Calculated properties

When Mo₁₂CrFe₇O₄₈ (space group P1, #1) is calculated with r²SCAN+U, the calculated band gap is 2.24 eV.
When KCaSF (space group Pnma) is calculated with hybrid DFT (HSE06), the calculated band gap is 4.06 eV.
We ran G0W0 with spin-orbit coupling on BaZrO2Te (space group P4mm) and found that its calculated band gap is 1.85 eV.
When Ti₃Ca₂O₈ (space group C2/m, #12) is calculated with DFT (r2SCAN), the calculated band gap is 3.24 eV.
We ran r²SCAN+rVV10 on SnAl₂Te₄ (space group I422, #97) and found that its calculated band gap is 1.02 eV.
When tin disulfide (SnS₂) (space group Pnma, #62) is calculated with hybrid DFT (HSE06), the calculated band gap is 1.63 eV. Experiment gives SnS2 (P-3m1) a band gap of 2.1 eV (n-type).
When Zn₁₆AuGe₈Si₈As₃₁ (space group P1, #1) is calculated with r²SCANh, the calculated band gap is 1.14 eV.
We ran hybrid DFT (HSE06) on Mg5Mn2Fe3H20 (space group R3) and found that its calculated band gap is 3.39 eV.
When Ga₇Te₈Cl₅ (space group P1, #1) is calculated with hybrid DFT (HSE06), the calculated band gap is 1.38 eV.
When La₆TeI₁₀ (space group P-1, #2) is calculated with hybrid DFT (HSE06), the calculated band gap is 0.47 eV.
We ran hybrid DFT (HSE06) on HfGdLa₂O₅N (space group Cmc2₁, #36) and found that its calculated band gap is 3.56 eV.
We ran DFT (r2SCAN) on LaBaNaSiO₅ (space group Ima2, #46) and found that its calculated band gap is 4.57 eV.
When BiGaTeO6 (space group P-31c) is calculated with hybrid DFT (HSE06), the calculated band gap is 3.53 eV. In the lab, BiGaTeO6 (P312) shows a band gap of 3.49 eV (298 K, UV-vis diffuse reflectance).
When Be₂Lu₂SiO₇ (space group P-42₁m, #113) is calculated with an optimally tuned hybrid with spin-orbit coupling, the calculated band gap is 8.00 eV.
When MoBeB (space group P63/mmc) is calculated with DFT (LDA), the calculated band gap is 0.00 eV.
We ran DFT (r2SCAN) on NiMo₃Si₄ (space group R3, #146) and found that its calculated band gap is 0.00 eV.
When Sc₃Ge₆SbTe₁₂ (space group P-1, #2) is calculated with DD-RSH-CAM with spin-orbit coupling, the calculated band gap is 0.83 eV.
We ran DFT (r2SCAN) on MoTi₂B₄C (space group P-6m2, #187) and found that its calculated band gap is 0.00 eV.
We ran hybrid DFT (HSE06) on NaGeSiN₃ (space group P2₁, #4) and found that its calculated band gap is 4.95 eV.
We ran r²SCAN+rVV10 on Th₂BaNa₂N₄ (space group R-3m, #166) and found that its calculated band gap is 0.87 eV.
We ran hybrid DFT (HSE06) on TiSr₆Si₅O₁₈ (space group C2, #5) and found that its calculated band gap is 6.13 eV.
When In₁₄AgSr₈SbSe₁₆S₁₆ (space group Pm, #6) is calculated with HSEsol, the calculated band gap is 1.36 eV.
When diamond (carbon) is calculated with hybrid DFT (HSE06), the calculated band gap is 5.33 eV. In experiments on it, the band gap is 5.4 eV (diamond, 298 K).
When bismuth oxide (Bi₂O₃) (space group P-42₁c, #114) is calculated with HSEsol, the calculated band gap is 2.64 eV. Measurements on it find an optical gap of 2.27 eV (from a Tauc plot for an indirect gap, at an unstated temperature, by diffuse reflectance, on a powder).
When AgAu3Sc4O8 (space group P63/mmc) is calculated with G0W0 with spin-orbit coupling, the calculated band gap is 3.29 eV.
When OsIr₃Sb₃Te₂S₃ (space group P2₁, #4) is calculated with hybrid DFT (HSE06), the calculated band gap is 1.38 eV.
We ran hybrid DFT (HSE06) on Nb₃AcO₉ (space group Pna2₁, #33) and found that its calculated band gap is 3.67 eV.
We ran DFT (r2SCAN) on Rh₃ReW₂ (space group Pmma, #51) and found that its calculated band gap is 0.00 eV.
When NbV3O10 (space group Pmn21) is calculated with hybrid DFT (HSE06), the calculated band gap is 3.05 eV.
We ran hybrid DFT (HSE06) on Gd4V3O4Se5 (space group R-3m) and found that its calculated band gap is 2.58 eV.
We ran hybrid DFT (HSE06) on InKTe₂ (space group P-4m2, #115) and found that its calculated band gap is 1.31 eV.
When LiZn4AuSi4F30 (space group P-1) is calculated with DD-RSH-CAM with spin-orbit coupling, the calculated band gap is 5.94 eV.